First-principles data

α-dibismuth tritelluride, isolated sheet, layer count 2; LDA (VWN); computed band-gap energy: 0.59 eV; vs measured: Bi2Te3 (rhombohedral tetradymite, R-3m): band gap = 0.14 eV (film, 10 layers, 300 K, ARPES)
monoclinic PtPdSi$_2$ (space group P2$_1$/m, monoclinic), point defect Fe$_\text{Pd}$, at a (010) biaxial strain of -3% (ordered structure's axes), site fraction 1/8; PBEsol; substitutional energy: -0.08 eV
orthorhombic Zr$_3$RhCu$_2$ (space group Cmmm, orthorhombic), (1 0 0) face, 4.5 Å slab; PBEsol; E$_{surf}$: 1.71 J/m^2
Al2PAs (space group R3m), (11-20) surface, 9.9 Å film; rev-vdW-DF2 (remark: doubtful: it includes the strain energy of another functional's geometry); E$_{surf}$: 0.99 J/m^2
orthorhombic AlOCl (aluminum chloride oxide) (space group Pmmn, orthorhombic), isolated sheet, layer count 2; r2SCAN+D3(BJ); electron affinity χ: 1.34 eV
tetragonal YScP$_2$O$_8$ (space group I-4m2, tetragonal); PBEsol; orientationally averaged effective hole mass (harmonic average): 2.651 mₑ; G$_{VRH}$: 71.23 GPa; polycrystalline Young's modulus (Hill): 185.0 GPa; highest zone-center phonon frequency of the computed cell: 1076 cm^-1; mixing energy relative to ScPO$_4$ and YPO$_4$ in the I41/amd structure: 18.15 meV per atom; ν$_{VRH}$: 0.299
trigonal ordered ZnS$_{0.5}$Se$_{0.5}$ (space group P3m1, trigonal); PBE; volume per atom: 21.8 Å³/atom
epsilon-gallium monotelluride, isolated sheet, 1 ML; PBEsol+D3; ionization potential (IP): 5.29 eV; vs measured: GaTe (C2/m): ionisation energy = 4.95 eV
Pd12ZrGe2Si3 (space group P-6); r²SCAN; computed band-gap energy: 0.00 eV
In2O3 (space group C2/m), (100) surface, 17.4 Å film; r²SCAN; electron affinity χ: 5.25 eV; vs measured: In2O3 (Ia-3): electron affinity = 4.5 eV
rhombohedral ordered MgTe$_{0.25}$Se$_{0.75}$ (space group R3m, rhombohedral), (11-20) face, 8.7 Å slab; PBE; computed minimum vertical band gap: 2.322 eV
orthorhombic Li$_4$C$_2$PN$_3$ (space group Amm2, orthorhombic), (1 1 0) face, 4.0 Å slab; PBEsol; ⟨d$_{NN}$⟩: 1.574 Å; film thickness t from the outermost nuclear positions: 3.849 Å; minimum atomic pair distance r$_{min}$: 1.218 Å
rock-salt rubidium hydride, (1 1 0) face, 12.6 Å slab; r²SCAN; electron affinity χ: 0.46 eV
Cd2Hg3Se2Te3 (space group Imm2), (100) surface, 9.0 Å film; PBE; electron affinity χ: 4.10 eV
rhombohedral GeIn$_2$Te$_4$ (space group R3m, rhombohedral), point defect Br$_\text{Te}$ (next to 3 Ge and 3 In), 6.25% Br-doped; r2SCAN+rVV10; cell parameter a: 4.211 Å; lattice parameter c: 41.30 Å; average distance from the dopant site to its 6 nearest neighbors: 3.180 Å; change in cell volume per atom: 0.923 %
monoclinic TiSnS$_4$ (space group P2/m, monoclinic), isolated sheet, layer count 2; PBE (remark: doubtful); workfunction: 6.38 eV
monoclinic ordered CdS$_{0.5}$Se$_{0.25}$Te$_{0.25}$ (space group Cm, monoclinic); Stillinger-Weber (force field); bulk elastic modulus: 54 GPa
monoclinic BiSbSe$_3$ (space group C2/m, monoclinic), isolated sheet, layer count 2; PBE+D3(BJ); cleavage energy E$_{cl}$: 0.41 J/m^2
L12 Fe$_3$Ge, (1 1 1) face, 4.1 Å slab; PBEsol; ⟨d$_{NN}$⟩: 2.438 Å; film thickness t from the outermost nuclear positions: 2.535 Å; minimum atomic pair distance r$_{min}$: 2.399 Å
InN (indium mononitride), (11-20) face, 3.6 Å slab; PBE; E$_{surf}$: 1.04 J/m^2
trigonal Na$_2$PtC$_2$ (space group P-3m1, trigonal), point defect V$_\text{C}$[0], 30-atom supercell, referenced to the pure elements; r²SCAN; formation enthalpy: 4.09 eV
hexagonal Re$_2$N (space group P6$_3$/mmc, hexagonal); PBEsol; cell parameter a: 2.831 Å; lattice parameter c: 9.803 Å; mass density: 18.87 g/cm^3; ⟨d$_{NN}$⟩: 2.161 Å; minimum atomic pair distance r$_{min}$: 2.161 Å; vs measured: a = 2.844, c = 9.796 Å
rhombohedral ordered In$_{0.5}$Ga$_{0.5}$Se (space group R3m, rhombohedral), isolated sheet, layer count 3; LDA (remark: doubtful); ionization potential (IP): 5.37 eV
monoclinic HfSnTeS$_3$ (space group Pm, monoclinic); LDA; heat of formation: -0.96 eV per atom